Q: What does PBEsol give for calcium titanium tantalum oxide (Ca2TiTaO6) (P4/mmm, #123) (at 12 GPa)?
A: The calculated band gap is 0.00 eV.

Q: What does PET-OMat-S (machine-learned potential) give for nickel antimonide (NiSb3) (Im-3, #204) (remark: without LO-TO splitting)?
A: The highest zone-center phonon frequency is 212 cm⁻¹.

Task: estimate the PBEsol result for ordered Hf0.25Zr0.75O2 (Amm2, #38).
Answer: calculated band gap 4.05 eV

Q: What does vdW-DF give for MgMnTe2 (Pmn21) (remark: not the ground state; doubtful)?
A: The mean electron effective mass is 2.88 electron masses.

Task: estimate the GLLB-SC result for an ultrathin sheet of ordered Hf0.75Ti0.25Se2 (+1% uniaxial strain in its plane, at right angles to a shortest lattice vector).
Answer: mean electron effective mass 0.49 electron masses

Q: What does LDA give for Fe6TeSe5 (R3, #146) (at 4 GPa) (remark: doubtful: the gap is so narrow that the bands may be crossed or inverted)?
A: The calculated smallest direct gap is 0.121 eV.

Q: What does MEAM (force field) give for MnFe2Co (Pmmm) (-2.25% uniaxial strain along [100], other dimensions held)?
A: The energy relative to the unstrained cell is 4.426 meV/atom and the uniaxial stress, positive in tension is -5.585 GPa.

Q: What does PBEsol give for In3P2As (Imm2) (remark: doubtful: the gap is so narrow that the bands may be inverted)?
A: The mean electron effective mass is 0.02 electron masses.

Task: estimate the PBEsol result for barium magnesium cadmium oxide (BaMgCd2O4) (P4/mmm, #123).
Answer: formation energy -1.46 eV per atom

Task: estimate the PBE+D3(BJ) result for MoTaS2Te2 (P3m1, #156) (at 2 GPa).
Answer: change in volume -3.431 %

Q: What does WC give for intermetallic MnMg (Pm-3m, #221) (remark: not the ground state)?
A: The net magnetic moment is 1.61 μB per atom.

Task: estimate the CHGNet 0.3.0 (machine-learned potential) result for an ultrathin sheet of platinum sulfide (PtS2).
Answer: lowest optical phonon at the zone centre (negative if imaginary) 209.8 cm⁻¹

Q: What does PET-OMAD-S (machine-learned potential) give for TiPtSi (Pnma) (+0.8% biaxial strain in the (001) plane)?
A: The lowest optical phonon at the zone centre (negative if imaginary) is 75.56 cm⁻¹.

Q: What does r²SCAN+rVV10 give for ordered MoSe0.5Te1.5 (P3m1, #156)?
A: The calculated band gap is 0.67 eV.

Task: estimate the PBEsol result for copper indium telluride (CuInTe2) (C2/m, #12).
Answer: density of states within about 0.2 eV of the Fermi level 0.659 states/eV per atom and mean Fermi velocity 5.862 10⁵ m/s

Q: What does PBEsol give for B2 AlRu (-0.8% uniaxial strain along [001]) (remark: without LO-TO splitting)?
A: The highest zone-center phonon frequency is 326 cm⁻¹.

Task: estimate the PBEsol result for fluorite-type NiSi2 (at 3 GPa).
Answer: volume 12.9 Å³ per atom
When NiSi2 (Fm-3m) at ambient pressure is measured, the volume is 13.17 Å³/atom (diffraction).

Task: estimate the PBE result for Al6AsP2Sb3 (Cm) (+1.6% uniaxial strain along [001], other dimensions held).
Answer: mean electron effective mass 0.12 electron masses

Task: estimate the r²SCAN result for Ga2InSb2As (P3m1, #156) (at 6 GPa).
Answer: calculated smallest direct gap 0.638 eV

Task: estimate the LDA result for pretulite (ScPO4) (+1% biaxial strain in the (001) plane, other dimensions held) (remark: doubtful).
Answer: hole mass (harmonic mean over directions) 2.268 m_e

Task: estimate the LAK result for GeSi5C6 (P3m1, #156) (-4.5% biaxial strain in the (0001) plane).
Answer: calculated band gap 2.00 eV

Q: What does PBE give for Sn2ScTaO6 (P4/mmm)?
A: The volume is 13.6 Å³ per atom.

Q: What does HSE06 give for an ultrathin sheet of magnesium oxide (MgO)?
A: The calculated band gap is 4.25 eV.

Q: What does PBE+D3(BJ) give for β-GaSe (-1% biaxial strain in the (0001) plane) (remark: doubtful)?
A: The mean electronic relative permittivity is 7.819 and the long-wavelength refractive index (mean over directions) is 2.796.
In experiments on unstrained GaSe (hexagonal, P63/mmc), the electronic permittivity is 7.44 (in the basal plane). In experiments on unstrained GaSe (phase not stated), the refractive index is 2.94 (at 589 nm).